Simulation summary

compound, space group, system, theory, remark, result, measured
TiTaNbC3, P3m1, +1.5% biaxial strain in the (10-10) plane, DFT-PBE, -, theoretical electronic band gap 0.00 eV, -
ordered Mg0.5Zn0.5O, #156, -, DFT-r2SCAN, -, volume 11.8 Å^3/atom, -
beta-quartz silica, -, "(10-10) biaxial strain, ε_∥ = +2.4%, ε_⊥ = 0", DFT-r2SCAN, -, mean NN distance 1.627 Å; shortest bond length from O to its first coordination sphere 1.626 Å; longest O–X distance (X = first-shell neighbor) 1.631 Å, -
ordered InP0.25As0.75, #215, [111] axis strained uniaxially by +1.6%, DFT-HSE06, -, theoretical minimum vertical band gap 0.334 eV, -
ordered PbZr0.5Ti0.5O3, #123, -, mBJ, -, theoretical electronic band gap 2.29 eV, -
ordered HgS0.25Se0.25Te0.5, #156, -, DFT-PBEsol, -, theoretical density 7.864 g/cm³; mean NN distance 2.681 Å; cell length a 4.431 Å; c-axis length 14.51 Å; average nearest-neighbor distance at the 4-coordinate Hg site 2.720 Å, -
YTaCu2Si4, #99, -, LAK, -, DOS within ~0.2 eV of E_F 0.262 states/eV per atom, -
RbPbI3, Pm-3m, at 2 GPa, PET-OMat-S (machine-learned potential), -, volume 46.7 Å^3/atom, -
CdSnGe2O7, C2, +1% uniaxial strain along [100], HSE06@PBE, -, theoretical electronic band gap 3.61 eV, -
ordered MgS0.5Te0.5, #156, under biaxial strain of +1% in the (0001) plane, DFT-PBEsol, -, strain energy 1.017 meV per atom; mean in-plane stress (negative in compression) 0.583 GPa, -
Pb3Sn2S2Se3, #166, under biaxial strain of +2% in the (10-10) plane, DFT-PBE, -, volume 28.6 Å^3/atom, -
Ce3ZrO8, #123, -, DFT-HSE06, -, theoretical minimum vertical band gap 3.670 eV, -
ordered Mg0.5Cd0.25Zn0.25O, #156, "P3m1 ordered phase, 40% dissimilar pairs", DFT-HSE06, -, theoretical electronic band gap 2.43 eV, -
PbSiCTe, #160, -, rVV10, -, ΔE_f 0.61 eV per atom, -
w-aluminum nitride, -, under biaxial strain of -0.8% in the (10-10) plane, DFT-PBEsol, -, lowest optical phonon frequency at Γ (imaginary shown as negative) 234.6 1/cm; ⟨ε_∞⟩ 4.553, unstrained AlN (P63mc): electronic permittivity 4.6
BaSrRuSnO6, #82, -, HSEsol, -, maximum local spin moment 1.194 Bohr magnetons, -
InHF, F-43m, -, SevenNet-0 (machine-learned potential), -, elastic tensor component C11 111.3 GPa; elastic tensor component C12 49.88 GPa; elastic tensor component C44 -9.67 GPa, -
Bi2AlFeO6, #38, -, DFT-PBE, -, maximum local spin moment 3.901 Bohr magnetons, -
InAl2PAs2, I-4m2, -, DFT-PBEsol, doubtful, static dielectric constant 12.8, -
Y2Sc2InN5, #160, -, DFT-PBEsol, -, hole effective mass m_h* harmonically averaged over directions 0.413 m_0, -
SrLa, #65, -, AM05, -, ΔE_f 0.12 eV per atom, -
niobium phosphide, #109, under biaxial strain of +1.6% in the (001) plane, DFT-PBEsol, -, strain energy 9.614 meV per atom; mean in-plane stress (negative in compression) 6.161 GPa, -
Pb3S2Se, #164, -, MACE-MPA-0 (machine-learned potential), -, volume 28.3 Å^3/atom, -
Ni4B6O15, #146, -, PBE+U, -, cell length a 12.03 Å; c-axis length 6.652 Å, -
AgLiO, #123, under 2.5 GPa pressure, PET-OMAD-S (machine-learned potential), without LO-TO splitting, highest Γ-point phonon frequency 595 1/cm, -
Ge2TiSnO6, #160, -, MACE-MPA-0 (machine-learned potential), without LO-TO splitting, highest Γ-point phonon frequency 677 1/cm, -
ordered In0.5Al0.5As0.5Sb0.5, #160, "uniaxial ε_[0001] = -1.5%, ε_⊥ = 0", DFT-PBE, -, "strain energy 1.989 meV per atom; uniaxial stress (+ tensile, − compressive) -1.439 GPa", -
chromium trioxide, #40, [001] axis strained uniaxially by -0.75%, PBE+D3(BJ), -, volume 14.5 Å^3/atom, unstrained CrO3 (Ama2): volume 14.71 Å³/atom (diffraction)
Hf5NbN6, #164, -, DFT-r2SCAN, -, theoretical density 13.02 g/cm³; mean NN distance 2.237 Å; cell length a 3.178 Å; c-axis length 15.59 Å; average nearest-neighbor distance at the 6-coordinate Hf site 2.245 Å, -
TiCo2Al, #123, under biaxial strain of +1% in the (110) plane, DFT-PBE, -, cell length a 4.117 Å; c-axis length 2.959 Å; theoretical density 6.381 g/cm³; mean NN distance 2.535 Å; shortest bond length from Co to its first coordination sphere 2.535 Å; longest Co–X distance (X = first-shell neighbor) 2.535 Å, -
6H-silicon carbide, #186, initial space group P63mc, DFT-PBEsol, -, theoretical minimum vertical band gap 3.024 eV, "SiC (cubic, F-43m): smallest direct gap 6.0 eV (300 K)"
AgCuAl2, #99, [100] axis strained uniaxially by -1.5%, PET-OMat-S (machine-learned potential), -, volume 15.3 Å^3/atom, -